DFT results

Formula, Symmetry, Functional, B_0 [GPa], lab value
Bi3B5O12, #62, r2SCAN+rVV10, 76, -
Mg2TiRh3, Cmmm, DFT (r2SCAN), 152, -
ScPtGa, #62, DFT (r2SCAN), 135, -
FeTi2O5, #15, DFT (r2SCAN), 188, -
Pd5PtSi, #123, DFT (r2SCAN), 192, -
HgGaSbTe, #31, DFT (r2SCAN), 43, -
zircon LuVO4, -, r2SCAN+rVV10, 156, "bulk modulus = 147 GPa (powder, high-pressure X-ray diffraction in methanol-ethanol)"
Ti6ON, #163, DFT (r2SCAN), 165, -
Zr3S, #63, DFT (r2SCAN), 123, -
Sr3Sn4Bi, #140, r2SCAN+rVV10, 36, -
Cu2ZnSiTe2S2, #42, DFT (r2SCAN), 67, -
famatinite Ga0.75Al0.25As, -, DFT (r2SCAN), 73, -